| Compound | Space group | Case | Functional | Remark | Result | measured |
|---|---|---|---|---|---|---|
| HfAg₂ | P6/mmm | - | optB86b-vdW | without LO-TO splitting | maximum zone-center phonon frequency (no LO-TO splitting) 186 cm^-1 | - |
| CaPdBr₅ | C2/c | - | vdW-DF2 | doubtful: it relaxed to a cell whose proportions differ from the given one's by over 8% | E_f -1.3 eV/atom | - |
| Ag8TeF6 | R-3 | - | PBEsol | - | E_f -0.8 eV/atom | - |
| ZrCdCu | P-6m2 | - | PBEsol | - | mean atomic volume 17 Å3/atom | - |
| Ba₃HfZr₂O₉ | P-3m1 | - | HSE06 | - | E_f -3.4 eV/atom | - |
| BaTiN2 | I-42d | - | SevenNet-0+D3(BJ) (machine-learned potential) | - | mean atomic volume 17 Å3/atom | - |
| Hg₄SeTe₃ | R-3m | - | PBEsol | - | E_f -0.1 eV/atom | - |
| wurtzite CdTe | P6₃mc | +3% biaxial strain in the (11-20) plane | PBEsol+D3(BJ) | - | mean atomic volume 34 Å3/atom | unstrained CdTe (F-43m): volume = 34.01 Å³/atom (diffraction) |
| Ta₂TiMo₉ | Immm | - | PBEsol | - | E_f -0.1 eV/atom | - |
| KLi₄CuO₂Se | P4/mmm | - | MACE-MPA-0 (machine-learned potential) | - | E_f -1.3 eV/atom | - |
| Au₃Sn₄ | C2/m | - | PBEsol | - | Debye characteristic temperature from elastic data 143.6 K | - |
| CoSi | Immm | +1.12% shear strain between [010] and [001] | GFN1-xTB (tight binding) | - | wavenumber of the lowest-lying optical phonon at the Brillouin zone centre (negative if imaginary) 138.3 cm^-1 | - |
| CaCsSCl | R3m | - | r2SCAN+rVV10 | - | calculated minimum direct band gap 3.602 eV | - |
| Sr₂LuPO₆ | Fm-3m | - | r2SCAN | - | effective mass of electrons 0.77 mₑ | - |
| AlCu | P6/mmm | -1.2% uniaxial strain along [1-100] | HSEsol | - | calculated bandgap 0.0 eV | unstrained AlCu (C2/m): band gap = 0 eV (metallic, no gap) |
| monoclinic NiP₂ | C2/c | +3% biaxial strain in the (010) plane | GAM | without LO-TO splitting | maximum zone-center phonon frequency (no LO-TO splitting) 457 cm^-1 | - |